Task: estimate the DFT-PBEsol result for Co4Ir2Ni [Imm2] (remark: doubtful: it relaxed to a cell whose proportions differ from the given one's by over 8%).
Answer: DOS near EF (about ±0.4 eV) 1.376 states/eV per atom, spin polarisation near the Fermi level -18.94 % and largest on-site spin moment 1.660 Bohr magnetons

Q: What does hybrid DFT (HSE06) give for I replacing Te in FNa3Te [Pm-3m] (1 in 8) (remark: doubtful: it includes the strain energy of another functional's geometry)?
A: The ΔE_sub is 1.71 eV.

Q: What does vdW-DF2 give for S substituting for Te (next to 3 Ga) in InGa3Se4Te2 [Cm] (8.33% S)?
A: The theoretical largest gap near EF is 0.392 eV and the theoretical E_gap (HOMO-LUMO) is 0.392 eV.

Q: What does DFT-PBEsol give for Na replacing Zr in AgHfZr [I4mm] (1 in 9)?
A: The DOS near EF (about ±0.4 eV) is 0.633 states/eV per atom.

Task: estimate the PET-OMat-S (machine-learned potential) result for a (010)-oriented surface of BeCd2SeTe2 [Imm2] (8.5 Å film).
Answer: E_surf 0.23 J/m2

Q: What does PET-OMat-S+D3(BJ) (machine-learned potential) give for Ga replacing Be in ordered BeCl1.5I0.5 [Cm] (1 in 12)?
A: The ΔE_sub is 2.04 eV.

Task: estimate the DFT (LDA) result for Zn replacing Ga in GaInS3 [P61] (1 in 6).
Answer: theoretical largest gap near EF 1.944 eV and theoretical E_gap (HOMO-LUMO) 0.000 eV
Experiment gives undoped GaInS3 (P61) a band gap of 2.73 eV (imaging spectroscopic ellipsometry).

Q: What does PET-MAD-S 1.6 (machine-learned potential) give for Pt replacing Cu (next to 8 Cu and 4 Rh) in Cu5Rh2 [P-1] (1 in 20)?
A: The ΔE_sub is -0.33 eV.

Q: What does DFT-PBEsol give for a (110)-oriented surface of ZnZr5 [P4/mmm] (8.9 Å film)?
A: The WF is 4.04 eV.

Q: What does DFT (r2SCAN) give for a neutral Si antisite on the Ge site (site 1 of 2) in Ge2N8Si3Zr [Cc] (28-atom cell)?
A: The theoretical largest gap near EF is 3.434 eV and the theoretical E_gap (HOMO-LUMO) is 3.434 eV.

Q: What does HISS give for CaLa2Ni2 [Cmmm]?
A: The DOS near EF (about ±0.2 eV) is 0.691 states/eV per atom.

Q: What does SevenNet-l3i5 (machine-learned potential) give for a (0001)-oriented surface of Bi2S3 [R-3c] (9.3 Å film)?
A: The E_surf is 0.29 J/m2.